How well do first-principles methods describe LaCd3P3 (P63/mmc)?

Band gap: calculated: HSE 1.13 eV; r²SCAN+rVV10 0.80 eV; r²SCAN 0.86 eV | measured: 0.73 eV (hexagonal ScAl3C3-type, powder, diffuse reflectance)